DFT results

| crystal | symmetry | system | functional | remark | result | experimental value |
|---|---|---|---|---|---|---|
| WMo₂ | Fmmm, no. 69 | - | DFT (PBE) | - | d_max from Mo to its first coordination shell 2.750 angstrom | - |
| Cd₅S₃Te₂ | I4̄m2, no. 119 | - | DFT (PBE) | - | average volume per atom 29.8 A^3/atom | - |
| Au₄In₃Sn | Pmm2, no. 25 | -1.5% (010) biaxial strain | PET-OMat-S (machine-learned potential) | - | strain energy per atom 1.685 meV atom⁻¹; average in-plane stress (tensile positive) -0.882 GPa | - |
| cubic boron arsenide | - | [110]–[001] shear strain: +3.38% | DFT (PBEsol) | - | calculated Eg (direct) 2.791 eV | unstrained BAs (F-43m): smallest direct gap 4.12 eV (298 K, ellipsometry) |
| MnFe₂Co₂Ni₇ | Amm2, no. 38 | - | MEAM (force field) | without LO-TO splitting | highest optical phonon frequency at Γ 301 cm^-1 | - |
| Gd3Ge2Si3 | P-62c | - | PBE+U | - | average volume per atom 21.1 A^3/atom | - |
| Si2GeN4 | P21/m | +2.4% shear strain between [100] and [010] | DFT (r2SCAN) | - | electron band mass 0.42 m0 | - |
| PtZnSeTe | P4/mmm | +2.4% uniaxial strain along [110] | PET-MAD-S 1.6 (machine-learned potential) | - | strain energy per atom 5.589 meV atom⁻¹; stress along the uniaxial loading direction (positive for tension) 3.510 GPa | - |
| Sn4Ge3 | C2/m | at 6 GPa | DFT (PBE) | - | calculated Eg 0.00 eV | - |
| SnSi₅Ge₆ | P3m1, no. 156 | - | DFT (PBEsol) | - | average volume per atom 22.3 A^3/atom | - |
| orthorhombic tridymite (SiO2) | C2221 | +2% uniaxial strain along [010] | PET-OMat-S (machine-learned potential) | - | average volume per atom 15.8 A^3/atom | unstrained SiO2 (C2221): volume 15.08 Å³/atom (diffraction) |
| germanium dioxide | P6₃/mmc, no. 194 | - | rigid-ion Morse (force field) | - | average volume per atom 20.8 A^3/atom | GeO2 (P42/mnm): volume 9.26 Å³/atom (diffraction) |
| spinel Mg₂VO₄ | - | NSP calculation | revPBE | doubtful: it includes the strain energy of another functional's geometry | ΔE with respect to the FM-initialized state 310.3 meV per V atom | - |
| Au₂In₆Sn | P3̄m1, no. 164 | ordered P3̄m1 structure with 17% unlike-atom pairs | DFT (PBE) | doubtful: it includes the strain energy of another functional's geometry | energy difference ΔE with respect to the P3̄m1 arrangement having 33% dissimilar-atom pairs -1.769 meV atom⁻¹ | - |
| PVO₄ | Cmmm, no. 65 | - | DFT (r2SCAN) | not the ground state; doubtful | average volume per atom 8.7 A^3/atom | PVO4 (Cmcm): volume 10.65 Å³/atom (diffraction) |
| PdPtCo2O4 | P2/m | - | PET-MAD-S 1.6 (machine-learned potential) | - | average volume per atom 10.2 A^3/atom | - |
| open-framework silicon (Si24) | - | - | DFT (PBE) | - | calculated density 2.122 g/cm^3; mean nearest-neighbor separation 2.353 angstrom; cell parameter a 3.851 angstrom; b-axis length 10.75 angstrom; c lattice constant 12.75 angstrom; shortest interatomic distance involving Si 2.348 angstrom | density 2.163 g/cm³ (Si24), a = 3.818, b = 10.692, c = 12.637 Å (powder X-ray diffraction, on the paper's own axes) |
| TaNbO₅ | Pmc2₁, no. 26 | uniaxial [100] strain of -1.5% | SevenNet-0 (machine-learned potential) | - | average volume per atom 12.8 A^3/atom | - |
| CaMg₂Bi₂ | P3̄m1, no. 164 | - | PBE+D3(BJ) | - | bulk elastic modulus 40 GPa | bulk modulus 37 GPa (synchrotron XRD in a diamond anvil cell) |
| silver aluminum telluride | P3̄m1, no. 164 | - | DFT (PBE) | - | single-crystal elastic constant C13 38.93 GPa; single-crystal elastic constant C33 82.89 GPa; single-crystal elastic constant C44 5.67 GPa; Poisson's ratio from the Hill-averaged bulk and shear moduli 0.405; longitudinal sound velocity vl (polycrystalline) 3.264 km s⁻¹; polycrystalline transverse sound velocity 1.305 km s⁻¹ | - |
| La₂ScLuO₆ | P4/mmm, no. 123 | - | DFT (PBE) | - | electron band mass 0.93 m0 | - |
| ScGaAlN₃ | Imm2, no. 44 | - | PET-MAD-S 1.6 (machine-learned potential) | - | VRH shear modulus G 145.8 GPa; Hill-averaged Young's modulus 361.4 GPa; Poisson's ratio from the Hill-averaged bulk and shear moduli 0.239; longitudinal sound velocity vl (polycrystalline) 8.999 km s⁻¹; polycrystalline transverse sound velocity 5.269 km s⁻¹; θD from the mean sound velocity 816.2 K | - |
| NbS2 | P-3m1 | - | GFN1-xTB (tight binding) | - | single-crystal elastic constant C13 53.82 GPa; single-crystal elastic constant C33 211.7 GPa; single-crystal elastic constant C44 19.44 GPa; Poisson's ratio from the Hill-averaged bulk and shear moduli 0.324 | - |
| InGa₂As₂Sb | Imm2, no. 44 | +1% (001) biaxial strain | DFT-LDA | - | calculated Eg 0.00 eV | - |